## TaTi2ZrGe2 (P4mm)
DFT (PBEsol) results
lowest zone-center optical phonon frequency (negative if imaginary): 103.0 cm-1
phonon resistivity ρph perpendicular to c at T = 300 K: 25.64 uOhm cm
c-axis ρe-ph at 300 K: 65.06 uOhm cm
e-ph coupling constant: 0.363
mean free path le of conduction electrons at 300 K: 4.466 nm

## NbZrAs (I4/mmm), using the ZrNbSb cell parameters
r2SCAN+SOC results
mean density of states in a window of roughly ±0.2 eV centred on EF: 0.539 states/eV per atom

## Sr4Te2BrCl3 (Cm)
r2SCAN+D3(BJ) results
remark: doubtful
directionally averaged hole effective mass (harmonic mean): 0.832 m_0

## ZnSnSe2 (P63mc)
GW (G0W0 from HSE06) results
calculated minimum direct band gap: 1.894 eV

## GaAgAu2 (I4/mmm)
PET-OMat-S (machine-learned potential) results
remark: doubtful: it relaxed to a cell whose proportions differ from the given one's by over 8%
enthalpy of formation: -0.10 eV/atom

## CuBS2 (P21)
evGW0@PBEsol results
calculated minimum direct band gap: 1.657 eV
experimental value: CuBS2 (I-42d): band gap = 3.61 eV (powder, UV-Vis diffuse reflectance)

## CdCs2Br (Cmcm)
r2SCAN+SOC results
enthalpy of formation: -1.05 eV/atom

## GaZnAgS3 (Cm)
GW (G0W0 from HSE06) results
calculated band-gap energy: 2.31 eV

## Cd3ZnSe3Te (Cm), at 3 GPa
PET-OMAD-S (machine-learned potential) results
lowest zone-center optical phonon frequency (negative if imaginary): 19.52 cm-1

## WCa2SeO8 (I-4)
revTPSS results
remark: doubtful: it includes the strain energy of another functional's geometry
enthalpy of formation: -2.10 eV/atom

## Mn3FeB4 (Pm)
DFT (r2SCAN) results
calculated band-gap energy: 0.00 eV

## zirconium monosulfide (P4/nmm), (001) in-plane biaxial strain of +1%
DFT (PBEsol) results
mean density of states in a window of roughly ±0.2 eV centred on EF: 0.654 states/eV per atom
strain energy: 3.540 meV/atom
average in-plane stress (tensile positive): 3.165 GPa

## Sr3CuAg2As3 (R32)
hybrid DFT (HSE06) results
calculated band-gap energy: 0.00 eV

## wurtzite-stannite CZSiS, (001) in-plane biaxial strain of +1.5%
DFT (PBEsol) results
remark: without LO-TO splitting
highest optical phonon frequency at Γ: 495 cm-1

## NiFeCo2Zr2 (C2/m), using the Zr2Co2NiPd cell parameters
hybrid DFT (HSE06) results
mean density of states in a window of roughly ±0.2 eV centred on EF: 0.514 states/eV per atom
spin polarization near EF: 16.55 %
maximum spin magnetic moment on a single atom: 3.166 Bohr magnetons

## Heusler InNi2Ti
TM results
enthalpy of formation: -0.39 eV/atom
experimental value: formation enthalpy = -114 kJ/mol (298 K, direct reaction calorimetry)